Calculated properties

When Cd3Zn2Se3STe [#8] (+1% axial strain in the [010] direction) is calculated with PBEsol, the lowest Γ-point phonon frequency excluding acoustic modes (imaginary reported as negative) is 31.88 cm-1.
We ran HSE06 on TaMn4Ru [#216] (biaxial ε_∥ = -2%, (111) plane) and found that its volume is 11.8 A^3/atom.
When BaSrAg4S4 [C2/m] is calculated with HSE06, the volume is 23.4 A^3/atom.
When Mo2Si [P4/nmm] is calculated with r2SCAN, the volume is 14.9 A^3/atom.
We ran r2SCAN+D3(BJ) on ScNbB2 [#38] and found that its calculated VBM–CBM gap is 0.00 eV.
When CGe7 [#25] is calculated with r2SCAN, the volume is 19.7 A^3/atom.
We ran optB88-vdW on PdGe [#198] (P = 5 GPa) and found that its volume is 16.1 A^3/atom. In experiments on PdGe (Pnma) at ambient pressure, the volume is 15.75 Å³/atom (diffraction).
When Mo2PtRh [P4/mmm] is calculated with LDA, the density of states within about 0.2 eV of the Fermi energy is 0.724 states/eV per atom and the mean magnitude of the group velocity on the Fermi surface is 4.636 10⁵ m/s.
When Y2Ru3Pt [#166] is calculated with r2SCAN, the volume is 17.9 A^3/atom.
We ran MACE-MPA-0+D3(BJ) (machine-learned potential) on Zn4Se3Te [#121] and found that its volume is 24.2 A^3/atom.
We ran HSE06 on YNiZnSi2 [I-4m2] and found that its density of states within about 0.2 eV of the Fermi energy is 0.176 states/eV per atom, its modulus of rigidity (Hill average) is 80.30 GPa, its Young's modulus (Voigt–Reuss–Hill average) is 197.8 GPa, its elastic constant C11 is 209.2 GPa, its elastic constant C12 is 71.39 GPa and its elastic constant C13 is 78.50 GPa.
We ran LDA on Pb2Sn2SeS2Te [#8] and found that its volume is 26.3 A^3/atom.
We ran r2SCAN on MgTe [F-43m] and found that its calculated VBM–CBM gap is 3.11 eV. Measurements on it find a band gap of 3.5 eV (quoted in the Experimental column of Table 1).
When SnGe8C [#160] is calculated with PET-OMAD-S (machine-learned potential), the elastic constant C44 is 27.86 GPa, the Hill-averaged Poisson ratio is 0.296, the estimated Vickers hardness (empirical correlation) is 4.785 GPa, the longitudinal wave speed c_L in a polycrystal is 4.468 km s⁻¹, the v_t (polycrystal) is 2.406 km s⁻¹ and the Θ_D (elastic) is 287.2 K.
We ran PBEsol on SrCa3Hg8 [Cm] (remark: doubtful: the reference from which the result counts may be unsound) and found that its mixing energy relative to CaHg2 and SrHg2 in the Imma structure is 5.883 meV atom⁻¹.
When HfIrRhSn [I-4m2] is calculated with r2SCAN, the volume is 16.8 A^3/atom.
When Al7P4Sb3 [R3m] is calculated with PBEsol, the modulus of rigidity (Hill average) is 36.33 GPa, the Young's modulus (Voigt–Reuss–Hill average) is 92.60 GPa, the elastic constant C11 is 122.5 GPa, the elastic constant C12 is 42.60 GPa, the elastic constant C13 is 37.11 GPa and the elastic constant C33 is 137.1 GPa.
When NbS [P63/mmc] (started as wurtzite) is calculated with PBEsol (remark: doubtful), the density of states within about 0.2 eV of the Fermi energy is 1.071 states/eV per atom.
When Ti2AlSn [#119] is calculated with r2SCAN, the ΔH_f is -0.38 eV per atom.
We ran r2SCAN on Sr2MgZr3N6 [C2/m] and found that its calculated VBM–CBM gap is 0.96 eV.
We ran PBEsol on WV5N3 [#156] and found that its density of states within about 0.2 eV of the Fermi energy is 0.686 states/eV per atom.
We ran HSE06 on NaLi2Sb [#225] and found that its lowest Γ-point phonon frequency excluding acoustic modes (imaginary reported as negative) is 141.2 cm-1.
We ran PBEsol on CaZnPb [#186] (P = 0.5 GPa) and found that its density of states within about 0.2 eV of the Fermi energy is 0.137 states/eV per atom.
We ran N12 on Li2Pd3Zn [#123] and found that its volume is 13.3 A^3/atom.